At the DFT (PBEsol) level, a (11-20) slab of CdSiCS (P3m1, no. 156) (5.0 Å thick film) shows a work function of 4.51 eV.
At the r2SCAN meta-GGA level, a (100) slab of Li$_{2}$AuNiO$_{4}$ (I-4m2, no. 119) (4.3 Å thick film) shows a work function of 5.50 eV.
According to r2SCAN meta-GGA, a (0001) slab of alpha-thallium metal (8.3 Å thick film) has a work function of 3.68 eV. As measured, Tl (P63/mmc) has a work function of 3.84 eV (compiled value for the polycrystalline element).
At the DFT (PBEsol) level, a (100) slab of CePt$_{2}$Si$_{2}$ (P4/nmm, no. 129) (8.4 Å thick film) shows a work function of 4.12 eV.
According to DFT (PBEsol), a (110) slab of TiWGe$_{2}$Si$_{2}$ (F222, no. 22) (8.2 Å thick film) has a work function of 4.30 eV.
According to DFT (PBEsol), a (100) slab of niobium diarsenide (C2/m, no. 12) (4.1 Å thick film) has a work function of 5.07 eV.
According to DFT-LDA, a sheet of NbS2 (P63/mmc) (2 layers) has a work function of 6.35 eV.
According to AM05, a (100) slab of TiTaGeSi$_{3}$ (C2, no. 5) (6.3 Å thick film) has a work function of 4.16 eV.
According to DFT-LDA, a (111) slab of antifluorite diiridium phosphide (9.7 Å thick film) has a work function of 4.64 eV.
At the DFT (PBEsol) level, a (110) slab of TiAuAg$_{2}$ (P4/mmm, no. 123) (9.5 Å thick film) shows a work function of 4.54 eV.
At the DFT (PBE) level, a (11-20) slab of CdGePAs (R3m, no. 160) (6.2 Å thick film) shows a work function of 5.03 eV.
According to DFT (PBE), a (001) slab of maslovite (PtBiTe) (13.5 Å thick film) has a work function of 4.32 eV.
According to RPBE, a (110) film of LiIrGa$_{2}$ (~8 Å thick) has a work function of 3.90 eV.
According to DFT (PBEsol), the (110) surface of VWGe2Si2 (P4/mmm) (9.1 Å film) has a work function of 4.31 eV.
At the DFT-LDA level, the (100) surface of Sc4InN5 (C2/m) (18.4 Å film) shows a work function of 3.74 eV.
At the r2SCAN meta-GGA level, a (11-20) slab of TiNiSi$_{4}$ (R-3m, no. 166) (9.1 Å thick film) shows a work function of 4.71 eV.
At the DFT-LDA level, a (11-20) slab of TaNbN$_{2}$ (P-6m2, no. 187) (8.9 Å thick film) shows a work function of 3.91 eV.
According to DFT-LDA, a (11-20) slab of SnSi$_{3}$C$_{4}$ (P3m1, no. 156) (4.8 Å thick film) has a work function of 5.10 eV.
At the DFT-LDA level, the (110) surface of AgCu2Al3 (P2/m) (4.8 Å film) (remark: doubtful) shows a work function of 4.68 eV.
According to PW91, a (10-10) slab of hexagonal close-packed ruthenium metal (7.1 Å thick film) has a work function of 4.95 eV. Experiment gives it a work function of 4.6 eV (single crystal, (10-10) face, recommended from several methods).
At the DFT (PBE) level, the (100) surface of PdSe2 (Pa-3) (12.4 Å film) shows a work function of 4.93 eV. Experimentally, PdSe2 (puckered pentagonal layered, Pbca) has a work function of 4.88 eV (film, 20 layers, Kelvin probe force microscopy).
At the DFT-LDA level, a (0001) film of Ag$_{2}$In$_{3}$ (~12 Å thick) shows a work function of 4.33 eV.
According to DFT-LDA, a sheet of SnGeSe$_{2}$ (Pmc2$_{1}$, no. 26) (5 ML) (remark: doubtful) has a work function of 5.13 eV.
According to DFT (PBEsol), a (100) slab of Ni$_{3}$Sn$_{2}$ (Pnma, no. 62) (3.5 Å thick film) has a work function of 4.33 eV.